## Nb5WC2N4 in No. 44, neutral nitrogen vacancy (next to 6 Nb), 24-atom supercell, referenced to the pure elements
DFT-HSE06 results
remark: doubtful: it includes the strain energy of another functional's geometry
ΔE_f: 3.8 eV

## Hf3Zr2S8Te2 in P-3m1, Cl substituting for S (site 1 of 4), 1 in 32
DFT (LDA) results
N(E) within ~0.4 eV of E_F: 0.254 states/eV per atom

## BaAgBiS3 in P21/m, neutral Ag vacancy, 24-atom cell
DFT-PBEsol results
calculated largest energy gap near the Fermi level: 1.254 eV
calculated E_gap (HOMO-LUMO): 0.000 eV

## CdS in R3m, (11-20) surface, 8.2 Å film
DFT-PBEsol results
IP: 6.1 eV
measured: CdS (P63mc): ionisation energy 7.26 eV (photoemission)